First-principles data

As measured, TlPbI3 (Cmcm) has a band gap of 2.3 eV. With r²SCANh, we obtain for orthorhombic thallium lead iodide (#63) (lattice parameters and atomic positions from r2SCAN+rVV10) a calculated energy gap of 2.9 eV.
Experimentally, K2Ti6O13 (C2/m) has a band gap of 3.5 eV (powder). Calculations on jeppeite (potassium hexatitanate) (at the r²SCAN equilibrium geometry) with TASK yield a calculated energy gap of 3.7 eV.
When ZrW2O8 (P213) is measured, the band gap is 4.0 eV (powder). Calculations on cubic zirconium tungstate (#198) (at the r²SCAN equilibrium geometry) with TASK yield a calculated energy gap of 4.8 eV.
In the lab, CsPb2Br5 (I4/mcm) shows an optical gap of 3.8 eV (powder, diffuse reflectance onset). Calculations on tetragonal CsPb2Br5 (lattice parameters and atomic positions from r2SCAN+rVV10) with QSGW yield a calculated energy gap of 5.7 eV.
Calculations on RbBa2P5O15 (Pc) with r²SCANh yield a calculated energy gap of 6.9 eV.
Experimentally, CsF (Fm-3m) has a band gap of 9.9 eV. With HSE, we obtain for NaCl-type cesium fluoride (at the r²SCAN equilibrium geometry) a calculated energy gap of 7.3 eV.
When BiTaO4 (phase not stated) is measured, the band gap is 2.6 eV. Calculations on α-bismuth tantalate (at the r²SCAN equilibrium geometry) with DD-RSH-CAM with spin-orbit coupling yield a calculated energy gap of 5.0 eV.
When BaTiO3 (Pm-3m) is measured, the band gap is 3.41 eV (thermal gap from high-temperature equilibrium conductivity (above 600 C), conductivity minimum vs PO2). With HSEsol, we obtain for cubic BTO (#221) a calculated energy gap of 3.3 eV.